DFT results

MgSiO₃ [C2/m] was studied in r²SCAN, where its cell volume per atom equals 9.1 A^3/atom. When MgSiO3 (Pbca) is measured, the volume is 10.42 Å³/atom (diffraction).